Crystal, Symmetry, Case, Theory, Remark, net spin moment [μB per atom], experiment
Ce2SnS5, Pbam, -0.5% biaxial strain in the (100) plane, DFT-LDA, -, 0.17, -
NbO6Ti2, "C222, no. 21", -, r2SCAN meta-GGA, -, 0.11, -
Li3Ni2NbO6, C2/m, -, r2SCAN meta-GGA, -, 0.00, -
FeMnNi9Pt, "Amm2, no. 38", +2.4% (001) biaxial strain, DFT (PBEsol), doubtful, 1.01, -
Fe2Pt, "P-3m1, no. 164", -, LAK, -, 2.11, -
Heusler MnCo2Si, Fm-3m, -, DFT (PBE), -, 1.25, "saturation moment per atom = 1.25 μB (Heusler L2_1, low temperature magnetometry)"
HgMnSe2, R3m, -, DFT (PBE), -, 1.25, -
BiCeLi, "F-43m, no. 216", -, DFT (PBE), -, 0.46, -
CoFePd2, "Pmmm, no. 47", -, r2SCAN meta-GGA, -, 1.46, -
L12 Pt3Fe, Pm-3m, -, DFT (PBE), not the ground state, 1.10, "Fe0.25Pt0.75 (alloy, Fm-3m): saturation moment per atom = 0.94 μB (4.2 K, magnetization)"
Ba2FeVO6, Pmm2, -4.5% biaxial strain in the (100) plane, DFT (PBEsol), -, 0.32, -
Au2CuMn3Sn2, "Amm2, no. 38", "ε = +2% along [100], all other strain components zero", vdW-DF-C09, -, 1.23, -
Co2RhRu, "R-3m, no. 166", -, DFT (PBE), -, 0.68, -
ordered MnS0.5Se0.5, "P3m1, no. 156", +1.6% (10-10) biaxial strain, DFT (PBEsol), not the ground state, 2.46, -
D022 VPt3, I4/mmm, -, DFT-LDA, -, 0.00, "saturation moment per atom = 0.025 μB (4.2 K, high-field magnetization to 150 kOe)"
CoGe, "Pm-3m, no. 221", -, DFT (PBEsol), -, 0.37, -
GaInMn3O6, "Cm, no. 8", -, PBE+U, -, 0.00, -
B2Cu2O6Sr, "I4/mcm, no. 140", -, PBEsol0, not the ground state, 0.18, -
HfO4V, "Pc, no. 7", P = 4 GPa, DFT (PBEsol), -, 0.17, -
HfNiO3, "R3c, no. 161", -, DFT (PBEsol), -, 0.00, -
CoTi, "Pm-3m, no. 221", -, vdW-DF-cx, doubtful, 0.08, -
SrRuO3, I4/mcm, -, r2SCAN meta-GGA, -, 0.40, "SrRuO3 (orthorhombic distorted perovskite (GdFeO3 type), Pnma): saturation moment per atom = 0.28 μB (high-field magnetization)"
LaVSe2Te2, P-6m2, -, r2SCAN meta-GGA, -, 0.34, -
FePd3, "Pm-3m, no. 221", constrained to the FeCo3 lattice, optB88-vdW, -, 0.96, "unstrained FePd3 (Cu3Au type, Pm-3m): saturation moment per atom = 1.06 μB (300 K)"
AgCoCu2, "Pmm2, no. 25", -, r2SCAN+rVV10, -, 0.42, -
CoIr, "R-3m, no. 166", -, DFT (PBEsol), not the ground state, 0.87, -
B6Ce, "Pm-3m, no. 221", +0.5% strain applied along the [111] axis, PBEsol+D3(BJ), -, 0.09, -
ReRu, "Pm-3m, no. 221", -, optB86b-vdW, -, 0.16, -
IrWO5, Amm2, +1.6% biaxial strain in the (001) plane, DFT (PBE), -, 0.00, -
I2Ni, "C2/m, no. 12", -0.8% strain applied along the [100] axis, DFT (PBE), -, 0.00, -
Co4Mn5Ni, "P4/mmm, no. 123", -, DFT (PBE), -, 2.04, -
CoNi3B2, Fmm2, +3% uniaxial strain along [001], DFT (PBE), -, 0.14, -